formula	symmetry	system	method	remark	result	experimental value
stishovite (SiO2)	P42/mnm	(110) surface, 8.9 Å film	WC	doubtful: it includes the strain energy of another functional's geometry	surface energy per unit area 1.41 J/m²	SiO2 (amorphous): mean surface energy = 0.259 J/m² (296 K, surface enthalpy, dried precipitated silica gel, heat of solution calorimetry)
ZrTiP2Cl2	-	bismuth on the titanium site in a sheet, 1 in every 6 substituted	r2SCAN meta-GGA	doubtful	ionization potential 5.90 eV	-
Pb4SnSe4Te (11-20) surface	R3m	8.7 Å thick	GGA-PBE	-	computed E_gap 0.80 eV	bulk Pb4SnSe4Te (alloy, Fm-3m): band gap = 0.14 eV (300 K, handbook value)
Sc3B5As8	Pm	-	GGA-PBEsol	-	DOS within ~0.4 eV of EF 0.272 states/eV per atom	-
Fe2CoPt3Ni2	R3m	-	GGA-PBE	-	DOS within ~0.4 eV of EF 1.103 states/eV per atom; DOS spin polarization near EF -53.02 %; maximum local spin moment 2.847 μ_B	-
Al3InP2Sb2	P1	-	GGA-PBE	-	lattice constant a 4.224 Å; length of lattice vector b 7.296 Å; lattice parameter c 7.302 Å	-
rorisite (CaFCl)	P4/nmm	-	WC	doubtful	hole effective mass mh* harmonically averaged over directions 1.458 m_0	-
TiNiGe2 (100) surface	Pmn21	5.8 Å thick	GGA-PBEsol	-	DOS within ~0.2 eV of EF 0.794 states/eV per atom	-
scandium sesquisulfide (Sc2S3)	C2/m	(010)-oriented surface, 21.9 Å thick	GGA-PBEsol	-	electron affinity 4.44 eV	-
SrSiN2	P21/c	neutral nitrogen vacancy (3-fold site), relative to the pure elements, supercell of 32 atoms	GGA-PBEsol	-	formation energy 4.42 eV	-
hafnium titanate (HfTiO4)	Pmc21	neutral oxygen vacancy (next to 2 Ti), cell size N_atoms = 24	HSE06 hybrid DFT	-	computed largest spacing between adjacent energy levels near the Fermi level 3.184 eV; computed HOMO-LUMO gap 1.558 eV	HfTiO4 (orthorhombic, Pbcn): optical gap = 3.42 eV (film, as deposited, indirect allowed transition, XPS Hf:Ti 0.48:0.52, optical absorption)
CoZnOS	P3m1	(11-20) surface, 5.2 Å film	DFT-LDA	-	WF 5.02 eV	-